When tetragonal zirconium oxide is calculated with hybrid DFT (HSE06), the calculated electronic band gap is 5.73 eV. When ZrO2 (P42/nmc) is measured, the band gap is 5.8 eV (tetragonal). When CaGa2P2 (P63/mmc) is calculated with HSE06@PBE, the calculated electronic band gap is 0.76 eV. When rhombohedral ScInAl2Se6 (R3) is calculated with WC, the calculated electronic band gap is 1.30 eV. We ran DFT-PBEsol on orthorhombic Ca2Si (Pnma) (remark: doubtful: the gap is so narrow that the bands may be crossed or inverted) and found that its calculated electronic band gap is 0.14 eV. Experiment gives it a band gap of 0.9 eV (298 K, from conductivity slope or optical absorption edge, not stated which). When 14H-carborundum is calculated with HSE06@PBE, the calculated electronic band gap is 2.75 eV. Experiment gives SiC (4H, P63mc) a band gap of 3.28 eV (300 K). When orthorhombic CdZnSSe (Pmc2_1) (+1.2% uniaxial strain parallel to [010]) is calculated with DFT (r2SCAN), the calculated electronic band gap is 1.54 eV. In experiments on Cd0.5Zn0.5S0.5Se0.5 (wurtzite, P63mc), the band gap is 2.43 eV (film, 300 K, optical transmission). We ran HSE06@PBE on SnGeO2 (Cmc21) and found that its calculated electronic band gap is 2.27 eV. We ran GW (G0W0@PBE) on InAlN2 (P3m1) (+1.5% biaxial strain in the (0001) plane, other dimensions held) and found that its calculated electronic band gap is 1.45 eV. Experiment gives Al0.5In0.5N (alloy, wurtzite, P63mc) an optical gap of 2.56 eV (film, sputtered on sapphire, degenerate n-type 10^20-10^21 cm-3, Burstein-Moss shifted). We ran WC on cubic magnesium dihydride (Pa-3) and found that its calculated electronic band gap is 2.51 eV. When trigonal Pt2HgS3 (P-3m1) (at the lattice parameters of Pt2HgSe3) is calculated with LAK, the calculated electronic band gap is 0.00 eV. We ran HSE06@PBE on orthorhombic hafnium zirconate (Pmmn) ((001) in-plane biaxial strain of +2.4%) and found that its calculated electronic band gap is 5.77 eV. When cubic Sr2TiFeO6 (Fm-3m) (+1.5% uniaxial strain parallel to [110]) is calculated with DFT (r2SCAN), the calculated electronic band gap is 0.00 eV. When KBiTe2 (R-3m) (+1.6% biaxial strain in the (0001) plane) is calculated with HSE06@PBE, the calculated electronic band gap is 1.43 eV. We ran DFT-PBE on rhombohedral Ca2SiCO6 (R32) and found that its calculated electronic band gap is 3.75 eV. We ran mBJ on tetragonal ScGa2AlN4 (P-42m) and found that its calculated electronic band gap is 3.76 eV. When CoNiGeSi (P4mm) (+3% biaxial strain in the (100) plane) is calculated with RPBE, the calculated electronic band gap is 0.00 eV. When orthorhombic In2Al2PSb3 (Pmm2) is calculated with hybrid DFT (HSE06), the calculated electronic band gap is 0.99 eV. We ran DFT (r2SCAN) on cubic Ag2Y (Fd-3m) and found that its calculated electronic band gap is 0.00 eV. When In2GaAlP4 (Pm) is calculated with DFT-PBEsol, the calculated electronic band gap is 1.12 eV. In the lab, Al0.25Ga0.25In0.5P (alloy, F-43m) shows a band gap of 2.25 eV (disordered alloy, at direct-indirect crossover composition). We ran HSE06@PBE on xenotime-type lanthanum(III) phosphate and found that its calculated electronic band gap is 7.87 eV. In the lab, LaPO4 (P21/c) shows an optical gap of 8.0 eV (host exciton creation energy near 10 K). We ran DFT (r2SCAN) on hexagonal TaSi (P6_3/mmc) (under an applied pressure of 1.5 GPa) and found that its calculated electronic band gap is 0.00 eV. We ran PBE+rVV10L on orthorhombic Ge2Si5C (Pmm2) and found that its calculated electronic band gap is 0.00 eV. When cubic K2TaNbO6 (Fm-3m) is calculated with hybrid DFT (HSE06), the calculated electronic band gap is 3.08 eV. In experiments on KTa0.5Nb0.5O3 (alloy), the band gap is 3.6 eV. When Al2PAs (R3m) is calculated with PBE0, the calculated electronic band gap is 2.79 eV. When monoclinic TiSnS4 (Pc) ((001) in-plane biaxial strain of +2.4%) is calculated with DFT-PBEsol, the calculated electronic band gap is 0.00 eV. When MgCu2SiS4 (Pmn21) is calculated with PBE0, the calculated electronic band gap is 3.69 eV. In the lab, it shows a band gap of 3.2 eV (orthorhombic). When hexagonal LaInGa (P-6m2) is calculated with PBE+D3(BJ), the calculated electronic band gap is 0.00 eV. We ran DFT (LDA) on Cs2AgCrCl6 (P-3m1) (-2% uniaxial strain along [11-20]) and found that its calculated electronic band gap is 1.19 eV. When B-Nb2O5 (C2/c) is calculated with GLLB-SC, the calculated electronic band gap is 4.81 eV. In the lab, Nb2O5 (amorphous) shows a band gap of 3.4 eV. We ran HSE06@PBE on a 2D sheet of GeBiSbTe4 and found that its calculated electronic band gap is 1.28 eV. When CsSnIBr2 perovskite (P4/mmm) is calculated with GW (G0W0@PBE), the calculated electronic band gap is 0.96 eV. Measurements on CsSnIBr2 (alloy, Pm-3m) find a band gap of 1.65 eV (optical absorption onset). When monoclinic NaTaS3 (Cc) (under an applied pressure of 2 GPa) is calculated with PBE0@PBE, the calculated electronic band gap is 1.43 eV.